We ran HSE06@PBE on Ge<sub>3</sub>Si<sub>3</sub>N<sub>8</sub> in C2 (biaxial ε<sub>∥</sub> = +1%, (010) plane) and found that its calculated smallest direct gap is 4.221 eV.
We ran PBE+D3(BJ) on LaScTe3 in P3m1 and found that its calculated smallest direct gap is 1.029 eV.
We ran r2SCAN on Hf<sub>2</sub>ZrSnSe<sub>8</sub> in I-42m and found that its calculated smallest direct gap is 1.066 eV.
When YLuSi<sub>2</sub>O<sub>7</sub> in C2 (uniaxial strain ∥ [010]: +0.75%) is calculated with HSE06@PBE, the calculated smallest direct gap is 6.762 eV.
When VCoSi in F-43m is calculated with GW (G0W0@PBE), the calculated smallest direct gap is 1.760 eV.
We ran optB88-vdW on Cd2Bi2S4IBr in Cm (+3.6% biaxial strain in the (001) plane, other dimensions held) and found that its calculated smallest direct gap is 1.616 eV.
We ran HSE06@PBE on CdZn<sub>7</sub>S<sub>6</sub>Te<sub>2</sub> in P3m1 and found that its calculated smallest direct gap is 0.994 eV.
When Ti<sub>2</sub>N<sub>2</sub>O in Cmc2<sub>1</sub> (uniaxial strain ∥ [100]: -4.5%) is calculated with HSEsol, the calculated smallest direct gap is 3.180 eV.
We ran HSE06@PBE on GaAlN<sub>2</sub> in P3m1 (biaxial ε<sub>∥</sub> = -2%, (0001) plane) and found that its calculated smallest direct gap is 4.325 eV.
When elpasolite K<sub>2</sub>NaAlF<sub>6</sub> (biaxial ε<sub>∥</sub> = -1.5%, (111) plane) is calculated with PBEsol, the calculated smallest direct gap is 7.144 eV.
We ran GLLB-SC on an atomically thin sheet of BO<sub>2</sub>N (uniaxially strained in-plane by -1%, normal to a shortest lattice vector) and found that its calculated smallest direct gap is 1.700 eV.
We ran GFN1-xTB (tight binding) on SnSi11 in R3 (+1.5% biaxial strain in the (0001) plane) and found that its calculated smallest direct gap is 0.703 eV.
We ran rSCAN on In4GaAlAs6 in Cm (at 1 GPa) and found that its calculated smallest direct gap is 0.509 eV.
We ran HSE06@PBE on Ga3AlN4 in P3m1 (-1% uniaxial strain along [0001]) and found that its calculated smallest direct gap is 3.485 eV. Experimentally, Ga3AlN4 (alloy, P63mc) has a band gap of 3.95 eV (film, 106 nm, 300 K, spectroscopic ellipsometry).
When SnSSe in P2/m is calculated with B3LYP, the calculated smallest direct gap is 2.138 eV.
When monoclinic LiYO<sub>2</sub> is calculated with HSE06@PBE, the calculated smallest direct gap is 5.727 eV.
We ran HSE06@PBE on RbCl in Pm-3m (uniaxial strain ∥ [110]: +2.4%) and found that its calculated smallest direct gap is 6.450 eV. Experiment gives unstrained RbCl (NaCl type, Fm-3m) a band gap of 8.2 eV.
We ran GW (G0W0@PBE) on AgHF<sub>2</sub> in R-3m (constrained to the NaHF<sub>2</sub> lattice) and found that its calculated smallest direct gap is 4.096 eV.
When GaAl<sub>2</sub>AsSb<sub>2</sub> in Pm is calculated with PBEsol, the calculated smallest direct gap is 0.333 eV.
When LaCuOSe in P4/nmm (+2% uniaxial strain along [100]) is calculated with HSE06, the calculated smallest direct gap is 2.599 eV. Experimentally, unstrained LaCuOSe (P4/nmm) has a band gap of 2.82 eV.
When HfZrSnSe<sub>6</sub> in P3m1 (biaxial ε<sub>∥</sub> = -1%, (0001) plane) is calculated with LDA (remark: doubtful: the gap is so narrow that the bands may be crossed or inverted), the calculated smallest direct gap is 0.707 eV.
We ran vdW-DF-C09 on Y<sub>3</sub>Al<sub>2</sub>BN<sub>6</sub> in P3m1 and found that its calculated smallest direct gap is 1.899 eV.
When YNbO4 in P21 (+2.25% uniaxial strain along [001]) is calculated with HSE06@PBE, the calculated smallest direct gap is 5.020 eV. Experiment gives unstrained YNbO4 (C2/c) an optical gap of 4.3 eV (luminescence excitation spectrum).
When ScAlN<sub>2</sub> in P3m1 is calculated with optB88-vdW, the calculated smallest direct gap is 3.152 eV.